DFT results

Al₂YLaO₆ (space group P4/mmm); MACE-MPA-0+D3(BJ) (machine-learned potential); cell volume per atom: 10 Å³/atom
BiGe2GaSe5 (space group P3m1); rVV10; cell volume per atom: 25 Å³/atom
CuPt-ordered InGaSb2 (space group R3m), at 1 GPa; DFT (PBEsol); cell volume per atom: 31 Å³/atom
Si₂CGe (space group P6̄m2), pressurized to 8 GPa; vdW-DF-cx; cell volume per atom: 15 Å³/atom
WSbO₄ (space group I4₁/a); PET-OMat-S (machine-learned potential); cell volume per atom: 13 Å³/atom
rock-salt HfN, -1.5% equibiaxial strain in (001); DFT (PBEsol); cell volume per atom: 11 Å³/atom [observed: unstrained HfN (Fm-3m): volume 11.53 Å³/atom (diffraction)]
wurtzite InN (space group P63mc); DFT (PBE); cell volume per atom: 16 Å³/atom [observed: volume 15.39 Å³/atom (diffraction)]
LaCeMg₂ (space group Fm3̄m); DFT (PBEsol); cell volume per atom: 29 Å³/atom
ordered PbS₀.₅Se₀.₅ (space group C2/m); DFT (PBEsol); cell volume per atom: 27 Å³/atom
CaMnSi3O8 (space group Pc); PBE+U; cell volume per atom: 14 Å³/atom
NaLaTi2O6 (space group P4/mmm); PET-OMAD-S+D3(BJ) (machine-learned potential); cell volume per atom: 11 Å³/atom
GeSiCSn (space group Pmm2); DFT (PBE); cell volume per atom: 18 Å³/atom
cubic double perovskite BiBaO₃; DFT (PBEsol); cell volume per atom: 17 Å³/atom [observed: volume 16.90 Å³/atom (diffraction)]
ordered InTe₀.₂₅Se₀.₂₅S₀.₅ (space group P3m1), +1.5% equibiaxial strain in (0001); PET-MAD-S 1.6+D3(BJ) (machine-learned potential); cell volume per atom: 30 Å³/atom
rock-salt AgCl (space group Fm3̄m); PBE+D3(BJ); cell volume per atom: 21 Å³/atom [observed: volume 21.33 Å³/atom (diffraction)]
ordered Sn₀.₂₅Si₀.₂₅Ge₀.₅ (space group I4̄2d), -2% equibiaxial strain in (001); PET-MAD-S 1.6 (machine-learned potential); cell volume per atom: 24 Å³/atom